Simulation summary

## MnNi5 [C2/m], start: PBEsol
G0W0@PBEsol results
inelastic lifetime τ of 2 eV electrons from PBEsol-based G0W0: 3.7 fs
electron IMFP at 2 eV from PBEsol-based G0W0: 1.6 nm
inelastic lifetime τ of 2 eV holes from PBEsol-based G0W0: 1.5 fs
hole IMFP at 2 eV from PBEsol-based G0W0: 0.3 nm
electron IMFP at 5 eV from PBEsol-based G0W0: 1.5 nm
majority-to-minority electron IMFP ratio λ↑/λ↓ at 2 eV from G₀W₀ with a PBEsol starting point: 12.3

## K2NiO2 [I4/mmm]
r2SCAN+U results
cell volume per atom: 20 Å³/atom
observed: volume = 20.06 Å³/atom (diffraction)

## Sr3MgIn [Cmcm]
DFT (LDA) results
cell volume per atom: 35 Å³/atom

## RaCr2O6 [Cmcm]
r2SCAN+U results
elastic shear modulus: 24 GPa
modulus of elasticity: 61 GPa

## Mg2NbN3 [C2/c]
Boltzmann equation in the hybrid HSE06 results
HSE06 BTE fraction of phonon thermal conductivity arising from intermode tunneling at room temperature: 2.22 %
κL,max/κL,min at room temperature (HSE06, BTE): 2.37
phonon thermal conductivity κph in the direction where it is lowest, from the Boltzmann equation with HSE06 at room temperature: 13.47 W m⁻¹ K⁻¹
mean frequency-normalised phonon linewidth at room temperature from HSE06 Boltzmann transport: 1.40 %
average κL at room temperature (HSE06, BTE): 19.81 W m⁻¹ K⁻¹
average lattice thermal conductivity at room temperature for a grain size of 50 nm (HSE06): 7.8 W m⁻¹ K⁻¹

## Sr3GaN3 [P63/m]
r2SCAN+rVV10 results
bulk modulus: 71 GPa

## Ba2SrO3 [Immm], (105) surface
r2SCAN+rVV10 results
γ_surf: 0.7 J m⁻²

## alpha-Co3Sn2
DFT-PBEsol results
magnetic moment per atom: 0.0 μ_B/atom

## Ba2NbO4 [I4/mmm]
DFT-r2SCAN results
mass density: 6.36 g/cm3
E_compound − E_competing phases: 6 meV/atom
cohesive energy: 6.15 eV per atom
density of states at the Fermi level: 0.30 per eV per atom

## Sr5Ta4O15 [P-3m1]
DFT-HSE06 results
calculated energy band gap: 4.5 eV
observed: band gap = 4.75 eV (hexagonal, powder)

## Ca4ZrN4 [P-1]
DFT-HSE06 results
calculated smallest direct band-gap energy Eg,dir: 2.27 eV

## Fe3Zn4 [P63/m]
DFT-r2SCAN results
mass density: 7.95 g/cm3
E_compound − E_competing phases: 32 meV/atom
cohesive energy: 2.82 eV per atom
density of states at the Fermi level: 0.35 per eV per atom